In experiments on unstrained GeBi2Te4 (R-3m), the highest zone-centre phonon is 159.8 cm⁻¹ (single crystal, 4 K, Raman scattering). We ran r2SCAN+rVV10 on rhombohedral GeBi2Te4 in R-3m (-1.2% uniaxial strain along [1-100]) (remark: without LO-TO splitting) and found that its ω_max(Γ) is 155 cm^-1.

When Cs4Na2Li2TeSe3 in Fmm2 (at 6 GPa) is calculated with PET-OMat-S (machine-learned potential) (remark: without LO-TO splitting), the ω_max(Γ) is 341 cm^-1.

We ran PET-OMat-S (machine-learned potential) on tetragonal ZrHf2W in P4/mmm (remark: without LO-TO splitting) and found that its ω_max(Γ) is 141 cm^-1.

When tetragonal Sc2GaN3 in I4/mmm (-1% biaxial strain in the (001) plane) is calculated with GGA-PBEsol (remark: without LO-TO splitting), the ω_max(Γ) is 633 cm^-1.

We ran rVV10 on monoclinic SnPtS3Se in Cm (+1% uniaxial strain along [001]) (remark: without LO-TO splitting) and found that its ω_max(Γ) is 303 cm^-1.

When tetragonal Pb2VO4 in I4/mmm (on the lattice of Ba2VO4) is calculated with PET-OMat-S (machine-learned potential) (remark: without LO-TO splitting), the ω_max(Γ) is 541 cm^-1.

We ran r²SCAN on trigonal MgCd3SeTe3 in P3m1 (-0.75% uniaxial strain along [11-20]) (remark: without LO-TO splitting) and found that its ω_max(Γ) is 265 cm^-1.

We ran rigid-ion Morse (force field) on cubic Mg6TiO8 in Fm-3m (-0.75% uniaxial strain along [001]) (remark: without LO-TO splitting) and found that its ω_max(Γ) is 782 cm^-1.

When orthorhombic Nb5Ag in Cmmm (+1.5% uniaxial strain along [100]) is calculated with r²SCAN (remark: without LO-TO splitting), the ω_max(Γ) is 227 cm^-1.

When rhombohedral Sc3YO6 in R-3 is calculated with GGA-PBEsol (remark: without LO-TO splitting), the ω_max(Γ) is 665 cm^-1.

We ran GGA-PBEsol on tetragonal SrCaAg2 in P4/mmm (remark: without LO-TO splitting) and found that its ω_max(Γ) is 175 cm^-1.

When γ-MoC in P-6m2 (-2% biaxial strain in the (0001) plane) is calculated with HSE (remark: without LO-TO splitting), the ω_max(Γ) is 652 cm^-1.

When rhombohedral Mg7S2Se3Te2 in R3m (-1% biaxial strain in the (0001) plane) is calculated with r²SCAN (remark: without LO-TO splitting), the ω_max(Γ) is 394 cm^-1.

We ran r²SCAN on cubic NiSiP in F-43m (remark: without LO-TO splitting) and found that its ω_max(Γ) is 259 cm^-1.

When hexagonal MgCN2 in P6_3/mmc (+6.75% shear strain between [1-100] and [0001]) is calculated with GGA-PBEsol (remark: without LO-TO splitting), the ω_max(Γ) is 2250 cm^-1.

We ran HSE on rhombohedral KHBr2 in R-3m (remark: without LO-TO splitting) and found that its ω_max(Γ) is 706 cm^-1.

We ran HSE on orthorhombic ScGe in Cmcm (+3% shear strain between [001] and [100]) (remark: without LO-TO splitting) and found that its ω_max(Γ) is 283 cm^-1.

When cubic Sr2AlAsO6 in Fm-3m (+2% uniaxial strain along [111], other dimensions held) is calculated with r²SCAN (remark: without LO-TO splitting), the ω_max(Γ) is 776 cm^-1.

When monoclinic Na3Au3H4F2 in Cm is calculated with GGA-PBEsol (remark: without LO-TO splitting), the ω_max(Γ) is 2251 cm^-1.

We ran PET-OMat-S (machine-learned potential) on HfWSi in Ima2 (remark: without LO-TO splitting) and found that its ω_max(Γ) is 401 cm^-1.

We ran HISS on tetragonal Ag4NiAu in P4/mmm (remark: without LO-TO splitting) and found that its ω_max(Γ) is 207 cm^-1.

We ran PET-OMAD-S (machine-learned potential) on tetragonal Ir2Au in I4/mmm (remark: without LO-TO splitting) and found that its ω_max(Γ) is 201 cm^-1.

We ran r²SCAN on cubic MgAuCuSn in F-43m (remark: without LO-TO splitting) and found that its ω_max(Γ) is 204 cm^-1.

When rhombohedral InBiTe2 in R-3m is calculated with rev-vdW-DF2 (remark: without LO-TO splitting), the ω_max(Γ) is 105 cm^-1.